## monoclinic Ga<sub>3</sub>AlAs<sub>4</sub> (space group Cm)
PET-OMat-S (machine-learned potential) results
formation energy: -0.36 eV per atom

## hexagonal NiMoP<sub>2</sub> (space group P6<sub>3</sub>/mmc)
r2SCAN results
remark: doubtful: it includes the strain energy of another functional's geometry
formation energy: -0.63 eV per atom

## trigonal CsTlSnF<sub>6</sub> (space group P3m1)
r2SCAN results
remark: doubtful: it includes the strain energy of another functional's geometry
formation energy: -2.71 eV per atom

## LuTlAsCl (space group R3m)
PBEsol+D3(BJ) results
remark: doubtful: it includes the strain energy of another functional's geometry
formation energy: -1.17 eV per atom

## PaC2 (space group I4/mmm)
MACE-MPA-0 (machine-learned potential) results
formation energy: -0.38 eV per atom

## TiCu2Al (space group P4mm)
PET-OMAD-S (machine-learned potential) results
formation energy: -0.21 eV per atom

## orthorhombic Al<sub>2</sub>B<sub>3</sub>N<sub>5</sub> (space group Imm2)
PBE results
remark: doubtful: it includes the strain energy of another functional's geometry
formation energy: -1.01 eV per atom

## orthorhombic CdMgAl<sub>2</sub>Ga<sub>2</sub>O<sub>8</sub> (space group Imm2)
SevenNet-0 (machine-learned potential) results
formation energy: -2.31 eV per atom

## Nb6BiSb (space group Pm-3)
SevenNet-0 (machine-learned potential) results
formation energy: -0.07 eV per atom

## triclinic SnSi<sub>2</sub>S<sub>3</sub>O<sub>3</sub> (space group P1)
MACE-MPA-0 (machine-learned potential) results
formation energy: -1.40 eV per atom

## monoclinic NbWS<sub>4</sub> (space group Cm), isolated sheet, layer number N = 1
rev-vdW-DF2 results
formation energy: -1.01 eV per atom

## NaLiCl2 (space group R-3m)
PBEsol results
formation energy: -1.85 eV per atom

## tetragonal Li<sub>5</sub>LaSi<sub>4</sub> (space group P4/m)
r2SCAN+D3(BJ) results
remark: doubtful: it includes the strain energy of another functional's geometry
formation energy: -0.15 eV per atom

## C49 HfSi2 (space group Cmcm)
PBEsol results
formation energy: -0.66 eV per atom

## trigonal Ge<sub>2</sub>SbInS<sub>5</sub> (space group P3m1)
LDA results
remark: doubtful: it includes the strain energy of another functional's geometry
formation energy: -0.45 eV per atom

## cubic CsRbPdCl<sub>6</sub> (space group F-43m)
LDA results
formation energy: -1.54 eV per atom

## tetragonal Ca<sub>2</sub>Pb<sub>3</sub>Sn<sub>2</sub>Sb (space group P-4m2)
PBE results
formation energy: -0.36 eV per atom

## hexagonal LaCuGe (space group P6<sub>3</sub>/mmc)
PET-OMat-S (machine-learned potential) results
formation energy: -0.67 eV per atom

## Sn<sub>4</sub>PbGe<sub>3</sub>Se<sub>8</sub>, isolated sheet
LDA results
formation energy: -0.24 eV per atom

## AlCo3 (space group Pm-3m)
PBEsol results
formation energy: -0.18 eV per atom

## monoclinic Ge<sub>4</sub>Si (space group C2/m)
LDA results
remark: doubtful: it includes the strain energy of another functional's geometry
formation energy: 0.02 eV per atom

## orthorhombic CuS<sub>2</sub> (space group Pnnm)
PBE results
formation energy: -0.11 eV per atom

## Ag2Nb4O11 (space group R3c)
r2SCAN results
formation energy: -2.47 eV per atom

## Ti2SiGe (space group Pmmm)
PBEsol results
formation energy: -0.56 eV per atom

## rhombohedral Ba<sub>3</sub>MgZn<sub>2</sub>B<sub>3</sub>O<sub>9</sub>F<sub>3</sub> (space group R3)
PBE results
formation energy: -2.69 eV per atom

## InGaSb2 (space group Cm)
r2SCAN results
remark: doubtful: it includes the strain energy of another functional's geometry
formation energy: 0.03 eV per atom

## orthorhombic W<sub>2</sub>Se<sub>3</sub>Te (space group Pmc2<sub>1</sub>)
PBE+D3(BJ) results
formation energy: -0.42 eV per atom

## Ca4Ti2SiGeO12 (space group I4/mmm)
PW91 results
remark: doubtful: it includes the strain energy of another functional's geometry
formation energy: -2.80 eV per atom

## monoclinic Nb<sub>2</sub>Br<sub>7</sub>Cl (space group Cm)
PBE+D3(BJ) results
formation energy: -1.16 eV per atom

## cubic K<sub>2</sub>NiF<sub>6</sub> (space group Fm-3m)
r2SCAN results
formation energy: -2.48 eV per atom
experiment: formation enthalpy -1963 kJ/mol, or -2.261 eV per atom (at 298 K, by solution calorimetry)

## triclinic Y<sub>2</sub>TaNbO<sub>8</sub> (space group P-1)
PBEsol results
formation energy: -3.25 eV per atom

## cinnabar CdTe (space group P3121)
r2SCAN results
formation energy: -0.47 eV per atom
experiment: CdTe (F-43m): formation enthalpy -92.5 kJ/mol (single crystal, 298 K)